Crystal & Symmetry & Case & Theory & Atomic volume [Å³/atom] & lab value \\
\hline
In$_{4}$BrCl$_{3}$ & Cm & - & DFT-HSE06 & 32.2 & - \\
MgZnCd2Te4 & Cm & -1.5% biaxial strain in the (010) plane & DFT-PBEsol & 31.8 & - \\
HgCd$_{3}$Se$_{2}$STe & Cm & - & PET-MAD-S 1.6 (machine-learned potential) & 29.6 & - \\
Mo-Pt compound MoPt$_{2}$ & I4/mmm & - & DFT-r2SCAN & 15.5 & MoPt2 (Immm): volume = 15.06 Å³/atom (diffraction) \\
AlGa$_{4}$N$_{4}$As & I$\bar{4}$m2 & - & DFT-HSE06 & 13.0 & - \\
Ta-Mo compound Ta$_{3}$Mo$_{5}$ & P$\bar{4}$m2 & - & r2SCAN+SOC & 16.4 & - \\
cesium lead bromide CsPbBr$_{3}$ & Cmcm & - & SOGGA & 36.8 & CsPbBr3 (Pnma): volume = 39.83 Å³/atom (diffraction) \\
AlGa$_{2}$NP$_{2}$ & Imm2 & at a pressure of 4 GPa & DFT-PBEsol & 16.0 & - \\